Computed values

r²SCAN+rVV10 run on BiSbTe3 in R3m, #160, sheet, number of layers: 3 (remark: doubtful) finished: CBM depth below vacuum = 4.29 eV
r2SCAN meta-GGA run on Re2ScTa3 in Imm2, #44 finished: volume per atom = 18.0 A^3/atom
DFT (PBEsol) run on AlCoCuTi in P4mm, #99, (110)-oriented surface, 6.0 Å thick film finished: near-Fermi-level density of states (DOS, window half-width ≈ 0.2 eV) = 0.629 states/eV per atom
DFT-LDA run on protactinium dicarbide in I4/mmm, #139 finished: near-Fermi-level density of states (DOS, window half-width ≈ 0.2 eV) = 0.825 states/eV per atom, ⟨v_F⟩ = 3.702 10⁵ m/s
DFT (PBE) run on BaSc4Si3 in P4/mmm, neutral Si vacancy (5-fold site), 32-atom cell, from the pure elements finished: formation enthalpy = 2.51 eV
DFT (PBE) run on R-niobia, (100)-oriented surface, 19.5 Å thick film finished: surface formation energy = 0.60 J/m^2
DFT (PBEsol) run on ordered Zr0.5Ti0.5O2 in I-4m2, #119, (100)-oriented surface, 3.9 Å thick film finished: computed E_g = 3.48 eV; vs expt.: bulk Zr0.5Ti0.5O2 (alloy, Pbcn): band gap = 3.65 eV (diffuse reflectance at room temperature)
r2SCAN meta-GGA run on tetragonal copper cadmium germanium selenide, neutral Se vacancy, simulation box of 32 atoms finished: average outward relaxation of the first-neighbor shell around the defect = 0.392 angstrom, largest host-atom relaxation distance = 0.832 angstrom
r2SCAN meta-GGA run on ordered In0.5Ga1.5O3 in Cm, #8 finished: computed widest band gap in the vicinity of the Fermi level = 2.597 eV, computed E_gap (HOMO-LUMO) = 2.597 eV; vs expt.: In0.5Ga1.5O3 (alloy, monoclinic beta-Ga2O3 type (dominant), C2/m): band gap = 4.55 eV (film)
RPBE run on BiNa, (110) film, ~12 Å thick ({100} of the parent cubic lattice), outermost Na replaced by Cd finished: workfunction = 4.16 eV
LDA (VWN) run on β-magnesium dichloride in P-3m1, #164, sheet, number of layers: 3 finished: computed E_g = 5.24 eV; vs expt.: bulk MgCl2 (R-3m): band gap = 9.2 eV
DFT (PBE) run on dichromium trisulfide in R-3, #148, neutral B interstitial, simulation box of 30 atoms (remark: doubtful) finished: net magnetic moment of the simulation cell (spin only) = 1 Bohr magnetons
SevenNet-l3i5 (machine-learned potential) run on ordered Ge1.5Sn1.5N4 in R-3m, #166, Bi atom occupying a Sn lattice site, site fraction 1/6 finished: substitutional energy = 2.74 eV
r2SCAN meta-GGA run on C2SiZr in P63mc, #186, La atom occupying a Zr lattice site, site fraction 1/8 finished: computed widest band gap in the vicinity of the Fermi level = 0.367 eV, computed E_gap (HOMO-LUMO) = 0.000 eV
HSE06 hybrid DFT run on PbSnSe2 in P4/nmm, (100) surface, 8.7 Å film finished: computed E_g = 1.37 eV
PBE+D3(BJ) run on NbSSe in P-3m1, #164 finished: enthalpy of formation = -1.00 eV per atom
rVV10 run on In2SeS in R3m, sheet, 2 layers finished: VBM depth below vacuum = 5.82 eV
r2SCAN meta-GGA run on sodium ferrite in R-3m, #166, (11-20)-oriented surface, 8.6 Å thick film (remark: doubtful) finished: workfunction = 3.33 eV
DFT-LDA run on RuFe2Ni in P4/mmm, (110) surface, 8.4 Å film finished: workfunction = 5.09 eV
DFT (PBE) run on HgIn, (11-20) film, ≈7 Å thick, Hg → Pb substitution at the outermost Hg sites (remark: doubtful) finished: workfunction = 3.66 eV
DFT-LDA run on ordered Ga0.25Al0.75Sb0.5As0.5 in Pm, #6 finished: volume per atom = 25.1 A^3/atom
r2SCAN meta-GGA run on N3Sc2Y in C2/m, #12 finished: enthalpy of formation = -2.07 eV per atom
optB88-vdW run on sodium bismuth sulfide in R-3m, #166, (11-20)-oriented surface, 4.1 Å thick film finished: surface formation energy = 0.49 J/m^2
DFT (PBEsol) run on CsCl-type MnNi, (110)-oriented surface, 16.3 Å thick film finished: computed E_g = 0.00 eV; vs expt.: bulk MnNi (L1_0, P4/mmm): band gap = 0 eV (a metal, no gap)